We ran LDA+U on Hf2SnVO8 (Cmm2) and found that its largest on-site spin moment is 0.995 Bohr magnetons.
We ran HSE06 on Ni2TaPO7 (Cm) (remark: not the ground state) and found that its largest on-site spin moment is 1.766 Bohr magnetons.
We ran r2SCAN on Gd2Si2O7 (C2/m) (+0.75% biaxial strain in the (100) plane) and found that its largest on-site spin moment is 6.923 Bohr magnetons, its strain energy per atom is 0.854 meV/atom and its average in-plane stress (tensile positive) is 1.356 GPa.
We ran HSE06 on MgRhF6 (R-3) and found that its largest on-site spin moment is 0.792 Bohr magnetons.
When NbVF6 (I4/mmm) is calculated with v2-sregTM, the largest on-site spin moment is 2.356 Bohr magnetons.
When Ca2LaFeO6 (Fm-3m) is calculated with SCAN (remark: not the ground state), the largest on-site spin moment is 2.589 Bohr magnetons.
When CoC2N2S2 (C2/m) (at 1.5 GPa) is calculated with LDA, the largest on-site spin moment is 0.582 Bohr magnetons. Experiment gives CoC2N2S2 (C2/m) at ambient pressure an ordered moment of 3.02 μB (for Co, 1.5 K, neutron powder diffraction).
When Ti3Cu (Fm-3m) is calculated with HSE12s, the largest on-site spin moment is 1.754 Bohr magnetons and the Poisson's ratio from the Hill-averaged bulk and shear moduli is 0.307.
When Ni2NbPO7 (Cm) is calculated with r²SCAN+rVV10 (remark: not the ground state), the largest on-site spin moment is 1.699 Bohr magnetons.
When NbReSeTe3 (P3m1) is calculated with MS2 (remark: doubtful: a missing or small moment may come from starting with too little spin, or none), the largest on-site spin moment is 0.000 Bohr magnetons.
When MnCdTe2 (P-4m2) is calculated with MS-PBEl, the largest on-site spin moment is 4.426 Bohr magnetons and the alloy formation enthalpy from the F-43m parent compounds CdTe and MnTe is -11.59 meV/atom.
We ran rVV10 on PbMn2I6 (C2/m) and found that its largest on-site spin moment is 4.531 Bohr magnetons.
When MnTe (Cmc21) is calculated with PBEsol+U, the largest on-site spin moment is 4.534 Bohr magnetons. When MnTe (NiAs type, P63/mmc) is measured, the ordered moment is 5 μB (for Mn).
When LiFeF6 (R-3) (on the lattice of LiOsF6) is calculated with DD-PBE0, the largest on-site spin moment is 2.830 Bohr magnetons.
We ran r2SCAN on Sr2FeAuO6 (R-3) (remark: not the ground state) and found that its largest on-site spin moment is 3.815 Bohr magnetons.
When Cs2PuCl6 (P-3m1) (+2.4% biaxial strain in the (11-20) plane, other dimensions held) is calculated with HSE06, the largest on-site spin moment is 4.246 Bohr magnetons.
When Mo2InGaO8 (Imm2) is calculated with HISS, the largest on-site spin moment is 0.674 Bohr magnetons.
We ran rSCAN on TaFe2Al (Fm-3m) (on the lattice of VFe2Al) and found that its largest on-site spin moment is 0.000 Bohr magnetons.
When CuAgCoBr4 (I-4) is calculated with SOGGA, the largest on-site spin moment is 2.270 Bohr magnetons.
When Cu2MoBr6 (R-3) (+2.4% biaxial strain in the (0001) plane) is calculated with HSEsol, the largest on-site spin moment is 1.730 Bohr magnetons.
We ran EV93 on Mn2CdHgS3Se (Pm) (on the lattice of Zn2CdHgS3Se) and found that its largest on-site spin moment is 4.325 Bohr magnetons.
When WTi2S5Te (P3m1) (on the lattice of WMo2S5Te) is calculated with HSEsol, the largest on-site spin moment is 0.525 Bohr magnetons.
When AgMnInTe3 (P1) (+3% biaxial strain in the (100) plane) is calculated with HSE06, the largest on-site spin moment is 4.476 Bohr magnetons.
When NiSnF6 (R-3) (-2% uniaxial strain along [0001]) is calculated with r²SCAN-L, the largest on-site spin moment is 1.741 Bohr magnetons, the strain energy per atom is -0.013 meV/atom and the axial stress under uniaxial loading (tensile positive) is -1.203 GPa.